Computed values

Zr3B4 (space group Immm, No. 71) / HSE (remark: without LO-TO splitting) / highest optical phonon frequency at Γ: 717 cm⁻¹
Al2Ga2P3As (space group P3m1, No. 156) / GFN1-xTB (tight binding) (remark: without LO-TO splitting) / highest optical phonon frequency at Γ: 389 cm⁻¹
Ti2SSeTe2 (space group P3m1), -1.2% biaxial strain in the (0001) plane / rVV10 (remark: without LO-TO splitting) / highest optical phonon frequency at Γ: 330 cm⁻¹
ZnCa3RbPAs2 (space group Pmm2, No. 25) / PET-OMAD-S (machine-learned potential) (remark: without LO-TO splitting) / highest optical phonon frequency at Γ: 274 cm⁻¹
gallium sesquioxide (Ga2O3) (space group R-3, No. 148), at 6 gigapascals / GGA-PBEsol (remark: without LO-TO splitting) / highest optical phonon frequency at Γ: 696 cm⁻¹; vs experiment: Ga2O3 (monoclinic beta, C2/m) at ambient pressure: highest zone-centre phonon = 766.7 cm⁻¹ (single crystal, 300 K, Raman scattering)
Zn4S2SeTe (space group Cm, No. 8) / DFT-LDA (remark: without LO-TO splitting) / highest optical phonon frequency at Γ: 308 cm⁻¹
Ga2B2As2PSb (space group P2, No. 3) / DFT-LDA (remark: without LO-TO splitting) / highest optical phonon frequency at Γ: 621 cm⁻¹
NiAl5 (space group P-3m1) / HSE (remark: without LO-TO splitting) / highest optical phonon frequency at Γ: 346 cm⁻¹